Ba$_3$PtO$_4$ (I4/mmm, tetragonal) by r2SCAN (remark: without LO-TO splitting) → ω$_{max}$(Γ) 625 cm-1
ZnPt$_2$In (Pmm2, orthorhombic) by LDA → density of states N(E) averaged over approximately E$_F$ ± 0.2 eV 0.264 states/eV per atom, average electron speed at the Fermi level 10.81 10⁵ m/s
BaSr$_3$Mg$_2$P$_4$ (Cm, monoclinic) by r2SCAN → mean P–neighbor distance (2 nearest neighbors) 2.674 Å
ScSb$_2$Se$_2$S$_2$Br (C2/m, monoclinic), +2% [010] uniaxial strain by HSE06+D3(BJ) → volume 23 Å3/atom
YLuHgO$_2$ (I4mm, tetragonal), lattice parameters set to YLuAgO$_2$ values by rev-vdW-DF2 → density of states N(E) averaged over approximately E$_F$ ± 0.2 eV 0.233 states/eV per atom
lutetium monosilicide (Cmcm, orthorhombic) by vdW-DF2 → density of states N(E) averaged over approximately E$_F$ ± 0.2 eV 0.475 states/eV per atom, average electron speed at the Fermi level 4.792 10⁵ m/s
In$_2$Ga$_2$AsP$_2$Sb (P2, monoclinic), +1% (100) biaxial strain by PBEsol → strain-induced change in total energy 1.413 meV per atom, average in-plane normal stress (+ tensile, − compressive) 0.885 GPa
GaAlB2As4 (Amm2) by r2SCAN → reciprocal of the direction-averaged inverse hole effective mass 0.194 m_0
CaMnSi$_2$O$_6$ (R$\bar{3}$, rhombohedral) by LC-ωPBE → volume 13 Å3/atom [lab value: CaMnSi2O6 (C2/c): volume 11.65 Å³/atom (diffraction)]
niobium monosulfide (P$\bar{6}$m2, hexagonal), +2% (10$\bar{1}$0) biaxial strain, out-of-plane dimension fixed by HSE06 → density of states N(E) averaged over approximately E$_F$ ± 0.2 eV 0.545 states/eV per atom, average electron speed at the Fermi level 6.585 10⁵ m/s, strain-induced change in total energy 17.46 meV per atom, average in-plane normal stress (+ tensile, − compressive) 8.730 GPa
Ta2NbAu6 (R-3m) by PBEsol → density of states N(E) averaged over approximately E$_F$ ± 0.4 eV 0.338 states/eV per atom, polycrystalline shear modulus in the Voigt-Reuss-Hill approximation 74.82 GPa, modulus of elasticity (Hill average) 201.0 GPa, highest Γ-point phonon frequency of the simulation cell 188.8 cm-1, energy of mixing ΔE$_{mix}$ (reference states: NbAu$_2$ and TaAu$_2$, both in space group P6/mmm) -1.617 meV per atom, Poisson's ratio (Hill) 0.343
platinum(II) sulfide (P4$_2$/m, tetragonal), +1.5% (001) biaxial strain, out-of-plane dimension fixed by LDA → strain-induced change in total energy 8.631 meV per atom, average in-plane normal stress (+ tensile, − compressive) 5.361 GPa
HgSb2Se2Cl2 (C2/m), +2.4% biaxial strain in the (001) plane by r2SCAN → cell parameter a 15.20 Å, b-axis lattice constant 4.065 Å, lattice constant c 7.156 Å, ρ 5.280 g/cc, mean nearest-neighbour (NN) spacing 2.794 Å, shortest Se–X distance (X in the first shell) 2.637 Å
wurtzite BeO (P63mc), +6.75% shear strain between [1-100] and [11-20] by PBEsol → wavenumber of the lowest-lying optical phonon at the Brillouin zone centre (negative if imaginary) 314.3 cm-1, mean high-frequency relative permittivity 3.133, directionally averaged long-wavelength refractive index 1.770 [lab value: unstrained BeO (bromellite (wurtzite type), P63mc): refractive index 1.719 (at 589 nm); unstrained BeO (wurtzite, P63mc): electronic permittivity 2.95]
Ba$_2$BiO$_6$ (Fm$\bar{3}$m, cubic) by PBEsol → polycrystalline longitudinal sound velocity 3.021 km s⁻¹, polycrystalline shear wave velocity 1.015 km s⁻¹, Debye temperature from elastic wave velocities 136.8 K
RhCo4 (R-3m) by r²SCAN+rVV10 → magnetization M 1.6 μB per atom
CsRb2AgF4 (Imm2) by PBEsol0 (remark: doubtful: it includes the strain energy of another functional's geometry) → energy of mixing ΔE$_{mix}$ (reference states: Cs$_3$AgF$_4$ and Rb$_3$AgF$_4$, both in space group Immm) 12.52 meV per atom
BaAs3 (P21/c) by PET-MAD-S 1.6 (machine-learned potential) → highest Γ-point phonon frequency of the simulation cell 249.7 cm-1
Si$_2$GeP$_4$ (Imma, orthorhombic) by PBEsol → compression modulus 102 GPa
Zr6IrPd (I4/mmm) by r2SCAN → resistivity ρ at 300 K 58 μΩ-cm
SrMg6Ga2 (P4/mmm) by r2SCAN → heat of formation -0.2 eV atom⁻¹
lanthanum disilicate (C2/m, monoclinic), lattice parameters set to La$_2$Ti$_2$O$_7$ values by r2SCAN → static relative permittivity 17
Hg$_3$Zn$_3$SeS$_3$Te$_2$ (Cm, monoclinic) by PBEsol → volume 26 Å3/atom
indium oxide (P6$_3$/mmc, hexagonal), P = 6 GPa by mBEEF → volume 13 Å3/atom [lab value: In2O3 (R-3c) at ambient pressure: volume 12.61 Å³/atom (diffraction)]